Simulation summary

AlNdSi [#109] | GGA-PBE | total magnetic moment per atom 1.14 μB/atom; vs measured: saturation moment per atom 0.9667 μB (noncentrosymmetric tetragonal I4_1md, single crystal, in a saturating field, 2 K, magnetometry)
InAlO3 [R3m] | WC | calculated VBM–CBM gap 2.16 eV
LiHP$_{2}$O$_{6}$ [#155] | PBE+D3(BJ) (remark: doubtful) | hole effective mass m$_{h}$* harmonically averaged over directions 2.683 m_0
Ag5CuSn2 [Pm], -3.6% uniaxial strain along [001] | PET-OMat-S (machine-learned potential) | average volume per atom 18.6 A^3/atom
TaZr$_{3}$C$_{4}$ [#221] | PET-OMat-S (machine-learned potential) | average volume per atom 12.5 A^3/atom
ordered Hg$_{0.5}$Zn$_{0.5}$S [#156], at 2 GPa | GGA-PBEsol | calculated lowest direct band-gap energy E$_{dir}$ 0.438 eV
SnGe$_{2}$S$_{3}$ [#8] | PBE0@PBE | calculated lowest direct band-gap energy E$_{dir}$ 2.088 eV
Ga3AlAs4 [P-4m2] | PBEsol+D3 | ΔE$_{f}$ -0.35 eV/atom